Simulation summary

Within MACE-MPA-0 (machine-learned potential), CuGeOS (P4/nmm, #129) (remark: doubtful: it includes the strain energy of another functional's geometry) is found to have a heat of formation of -0.50 eV/atom.

Within BEEF-vdW, Co7Ni (P-6m2) is found to have a density of states within about 0.2 eV of the Fermi energy of 0.848 states/eV per atom, a spin polarization near the Fermi level of -65.47 % and a maximum local spin moment of 1.627 Bohr magnetons.

Within HSE12, TiSn$_{3}$SSe$_{7}$ (P3m1, #156) (under 2 GPa pressure) is found to have a computed direct gap E$_{g}$,dir of 1.303 eV.

Within GGA-PBEsol, Ag$_{2}$HgGeSe$_{2}$Te$_{2}$ (P1, #1) is found to have a heat of formation of -0.07 eV/atom.

La2Y2Ge2O (I4/mmm) was studied in r²SCAN, where its density of states within about 0.2 eV of the Fermi energy equals 0.966 states/eV per atom, its shear modulus (VRH average) equals 42.68 GPa, its VRH Young's modulus equals 108.5 GPa, its elastic tensor component C$_{11}$ equals 162.2 GPa, its elastic tensor component C$_{12}$ equals 51.83 GPa and its elastic tensor component C$_{13}$ equals 38.53 GPa.

SbPOCl$_{8}$ (Pnma, #62) was studied in HSE06+D3(BJ) (remark: without LO-TO splitting), where its top zone-centre optical mode equals 1178 cm-1.

Within rev-vdW-DF2, carbon dioxide (P4$_{2}$/mnm, #136) (under 4 GPa pressure) is found to have a lowest optical phonon frequency at Γ (imaginary shown as negative) of 143.1 cm-1.

Within DFT-LDA, Ni$_{3}$Cu (Pmm2, #25) is found to have a net spin moment of 0.34 μB per atom.

ordered CaHf$_{0.5}$Zr$_{0.5}$Sb$_{2}$ (P2/m, #10) was studied in r²SCAN, where its unit-cell parameter a equals 7.314 angstrom, its b lattice parameter equals 4.217 angstrom, its lattice constant c equals 7.708 angstrom, its density equals 6.161 g cm⁻³, its average nearest-neighbor distance equals 2.990 angstrom and its conventional unit cell angle β equals 108.4 degrees.

Within GGA-PBEsol, Cs$_{2}$TiClBr$_{5}$ (I4mm, #107) is found to have a cell volume per atom of 32.8 Å³ per atom.

Within r²SCAN, LaMnSb$_{2}$ (P4/nmm, #129) is found to have a density of states within about 0.2 eV of the Fermi energy of 0.754 states/eV per atom and a maximum local spin moment of 4.046 Bohr magnetons.

Within GGA-PBEsol, Pt$_{4}$Ni$_{4}$Ga (I4/mmm, #139) is found to have a density of states within about 0.2 eV of the Fermi energy of 1.229 states/eV per atom, a spin polarization near the Fermi level of -14.83 %, a shear modulus (VRH average) of 92.41 GPa, a VRH Young's modulus of 246.1 GPa, an elastic tensor component C$_{11}$ of 380.2 GPa and an elastic tensor component C$_{12}$ of 150.3 GPa.

Within optB86b-vdW, Ni3PtAg5 (Imm2) (no spin) is found to have a density of states within about 0.4 eV of the Fermi energy of 1.121 states/eV per atom.

AlPb$_{2}$TaO$_{6}$ (Fm$\bar{3}$m, #225) was studied in r²SCAN, where its K$_{0}$ equals 192 GPa.

Within MACE-MPA-0 (machine-learned potential), SrLiP (P6$_{3}$/mmc, #194) is found to have a cell volume per atom of 22.4 Å³ per atom.

Experimentally, LaFeO3 (orthorhombic perovskite, Pnma) has an ordered moment of 4.6 μB (for Fe). cubic lanthanum ferrite was studied in DFT-LDA, where its density of states within about 0.2 eV of the Fermi energy equals 0.523 states/eV per atom, its spin polarization near the Fermi level equals -59.63 % and its maximum local spin moment equals 2.520 Bohr magnetons.

Within DFT-LDA, MnCoP$_{2}$ (P4/mmm, #123) (under 6 GPa pressure) is found to have a computed band-gap energy of 0.00 eV.

C$_{12}$H$_{12}$Br$_{4}$CuN$_{2}$ (P$\bar{1}$, #2) (biaxially strained by +1.6% in the (100) plane, cell otherwise fixed) was studied in rVV10 (remark: doubtful: a missing or small moment may come from starting with too little spin, or none), where its computed band-gap energy equals 0.00 eV.

Magnéli phase V$_{8}$O$_{15}$ (uniaxial strain ∥ [010]: +0.75%) was studied in SevenNet-l3i5 (machine-learned potential), where its E$_{strain}$ equals 0.293 meV atom⁻¹ and its uniaxial stress (tension positive) equals 1.341 GPa.

Within BLYP, wurtsalt ZnZrN2 (P3m1) is found to have a directionally averaged hole effective mass (harmonic mean) of 0.482 m_0.

Sn2CdS3 (Cmmm) (Cmmm order) was studied in MACE-MPA-0 (machine-learned potential), where its heat of formation equals -0.42 eV/atom.

Experiment gives unstrained UPd2Si2 (ThCr2Si2 type, I4/mmm) an ordered moment of 1.9 μB (for U, 8 K, elastic neutron scattering). UPd2Si2 (I4/mmm) (+1.2% biaxial strain in the (001) plane) was studied in MS1, where its density of states within about 0.4 eV of the Fermi energy equals 1.377 states/eV per atom, its maximum local spin moment equals 2.095 Bohr magnetons, its E$_{strain}$ equals 3.080 meV atom⁻¹ and its average in-plane stress (σ$_{xx}$ + σ$_{yy}$)/2 (tensile > 0) equals 2.198 GPa.

Within HSE, ordered Ti$_{0.75}$Hf$_{0.25}$C (Cmmm, #65) ((001) plane strained biaxially by -2%) is found to have a density of states within about 0.2 eV of the Fermi energy of 0.097 states/eV per atom.

Within HSE06+BSE, layered hexagonal MgMoN$_{2}$ (sheared by +4.5% between the [11$\bar{2}$0] and [0001] axes) is found to have a median optical transition energy E$_{med}$ of 4.511 eV.

Within HSE, LiAlS2 (I-42d) is found to have an elastic Debye temperature θ$_{D}$ of 423.9 K.

Within PET-MAD-S 1.6 (machine-learned potential), SrMgPd2Cd (I-4m2) is found to have a lowest optical phonon frequency at Γ (imaginary shown as negative) of 87.16 cm-1.

Sr$_{4}$Zr$_{3}$O$_{10}$ (I4/mmm, #139) (uniaxial strain ∥ [110]: +1%) was studied in HSE, where its computed direct gap E$_{g}$,dir equals 5.073 eV.

C$_{9}$H$_{6}$FeO$_{8}$ (P$\bar{1}$, #2) (under 1 GPa pressure) was studied in PET-MAD-S 1.6+D3(BJ) (machine-learned potential), where its lowest optical phonon frequency at Γ (imaginary shown as negative) equals 43.84 cm-1.

Al5PtNi2 (I4/mmm) was studied in GGA-PBEsol, where its elastic tensor component C$_{33}$ equals 192.4 GPa, its elastic tensor component C$_{44}$ equals 71.21 GPa, its VRH Poisson's ratio equals 0.318, its longitudinal wave speed c$_{L}$ in a polycrystal equals 5.854 km/s, its polycrystalline transverse sound velocity equals 3.022 km/s and its elastic Debye temperature θ$_{D}$ equals 425.7 K.

magnesium tantalate (C2/m, #12) was studied in r²SCAN (remark: doubtful), where its directionally averaged hole effective mass (harmonic mean) equals 2.800 m_0.

ZrTi$_{2}$W (P4/mmm, #123) was studied in SCAN, where its heat of formation equals 0.04 eV/atom.

Within GGA-PBEsol, Ce$_{2}$NOCl (P3m1, #156) (ordering with P3m1 symmetry, 50% of pairs unlike) is found to have a net spin moment of 0.40 μB per atom.